Simulation summary

Crystal; Space group; experimental value; Method; Remark; Highest zone-center phonon frequency [cm-1]
tetragonal CaNiGe; P4/nmm; -; r²SCAN; without LO-TO splitting; 227
cubic CoAsS; P213; -; r²SCAN; without LO-TO splitting; 400
monoclinic La2InRhO6; P21/c; -; r²SCAN; without LO-TO splitting; 634
rhombohedral AuInO2; R-3m; -; r²SCAN; without LO-TO splitting; 642
B2 KCl; Pm-3m; KCl (Fm-3m): highest zone-centre phonon 145.4 cm⁻¹; r2SCAN+rVV10; without LO-TO splitting; 132
tetragonal AgAl3As2Te2; P-4m2; -; r2SCAN+rVV10; without LO-TO splitting; 380
cubic Cs2MoCl6; Fm-3m; -; r2SCAN+U+rVV10; without LO-TO splitting; 325
trigonal Mg2Ga2SeS4; P-3m1; -; r2SCAN+rVV10; without LO-TO splitting; 463